First-principles data

Within LDA, Ba3SrMg2P4 (Cm) is found to have a hole eff. mass (directional harmonic avg.) of 0.493 m_e. V5Ga (Cmmm) was studied in PBEsol, where its heat of formation equals -0.13 eV/atom. K2Mg2PAs (P4mm) was studied in SCAN (remark: doubtful: it includes the strain energy of another functional's geometry), where its heat of formation equals -0.81 eV/atom. rhombohedral HInO<sub>2</sub> (R3m) was studied in r2SCAN, where its cell volume per atom equals 11.1 A^3/atom. In the lab, HInO2 (Pmn21) shows a volume of 9.80 Å³/atom (diffraction).